## hexagonal Ga₂S₃ (space group #169)
LDA results
remark: doubtful: it includes the strain energy of another functional's geometry
heat of formation: -0.74 eV per atom
measured: Ga2S3 (Cc): formation enthalpy = -516.3 kJ/mol (298 K)

## NiHfAs₂ (space group #129)
r2SCAN-L results
remark: doubtful: it includes the strain energy of another functional's geometry
heat of formation: -0.61 eV per atom

## Sc₈AlInBi₂N₄ (space group #44)
BEEF-vdW results
remark: doubtful: it includes the strain energy of another functional's geometry
heat of formation: -1.10 eV per atom

## CsO3Cl (space group R3m)
AM05 results
heat of formation: -0.77 eV per atom
measured: formation enthalpy = -411.7 kJ/mol (298.15 K, National Bureau of Standards evaluation of thermochemical measurements)

## rhombohedral LaCoO₃
HSE06 results
remark: doubtful: it includes the strain energy of another functional's geometry
heat of formation: -2.52 eV per atom
measured: formation enthalpy = -1232 kJ/mol, or -2.554 eV/atom (powder, 298.15 K, acid solution calorimetry)

## Nb₂MoWS₆Se₂ (space group #1)
HSE06+D3(BJ) results
remark: doubtful: it includes the strain energy of another functional's geometry
heat of formation: -1.05 eV per atom

## Ti₂Nb₂C₃ (space group #12)
PET-OMat-S (machine-learned potential) results
heat of formation: -0.73 eV per atom

## Sc10FeRu (space group P-1)
r2SCAN results
heat of formation: -0.10 eV per atom

## ScZrSnC (space group P63mc)
r2SCAN results
heat of formation: -0.89 eV per atom

## SnGeO4 (space group C2/m)
HSE06 results
heat of formation: -1.58 eV per atom

## Ti₂CrCN₂ (space group #71)
r2SCAN results
heat of formation: -1.29 eV per atom

## Sc₄Ru₂PdGa (space group #166)
PET-OMAD-S (machine-learned potential) results
heat of formation: -0.68 eV per atom

## Ti₄Ru₈Sn₃Ge (space group #221)
PBEsol results
heat of formation: -0.61 eV per atom

## Pb₃S₂Se (space group #15)
PET-MAD-S 1.6 (machine-learned potential) results
heat of formation: -0.70 eV per atom

## KCuTe (space group #187)
LDA results
remark: doubtful: it includes the strain energy of another functional's geometry
heat of formation: -0.56 eV per atom

## RuCo₂Ni₂RhAl₆ (space group #25)
PBEsol results
heat of formation: -0.72 eV per atom

## LaRhPdSi₂ (space group #119)
r2SCAN results
heat of formation: -0.99 eV per atom

## ScHf4Rh5 (space group P4/mmm)
r2SCAN+D3(BJ) results
remark: doubtful: it includes the strain energy of another functional's geometry
heat of formation: -0.93 eV per atom

## Au8Ga3Sn2 (space group C2/m)
r2SCAN results
heat of formation: -0.08 eV per atom

## CuBO₂ (space group #122)
LDA results
remark: doubtful: it includes the strain energy of another functional's geometry
heat of formation: -1.80 eV per atom

## SrRuAlO₆ (space group #149)
r2SCAN results
heat of formation: -2.03 eV per atom

## TaPt₄Zn₃ (space group #123)
PBEsol results
heat of formation: -0.60 eV per atom

## NbO₂ (space group #2)
MACE-MPA-0 (machine-learned potential) results
heat of formation: -2.55 eV per atom
measured: NbO2 (I41/a): formation enthalpy = -796 kJ/mol, or -2.75 eV/atom (298 K, thermochemical tables)

## HgMg2Zn2SeTe4 (space group Cm)
PBEsol results
heat of formation: -0.54 eV per atom

## MnFe3CoNi (space group P4mm)
PBEsol results
remark: doubtful
heat of formation: 0.01 eV per atom

## YSc₃Ni₄ (space group #166)
GAM results
remark: doubtful: it includes the strain energy of another functional's geometry
heat of formation: -0.28 eV per atom

## In₇GaAs₆Sb₂ (space group #6)
HSE06 results
heat of formation: -0.31 eV per atom

## ordered Cs₀.₈K₀.₂H (space group #166)
PET-OMat-S (machine-learned potential) results
heat of formation: -0.18 eV per atom

## BaSrMgAs2 (space group Cmc21)
PET-MAD-S 1.6 (machine-learned potential) results
heat of formation: -1.31 eV per atom

## Ca₃Mg₂Ag (space group #123)
HSE06 results
remark: doubtful: it includes the strain energy of another functional's geometry
heat of formation: -0.12 eV per atom

## WPt₈ (space group #139)
PBEsol results
heat of formation: -0.21 eV per atom

## YGa₄ (space group #74)
PET-OMat-S (machine-learned potential) results
heat of formation: -0.42 eV per atom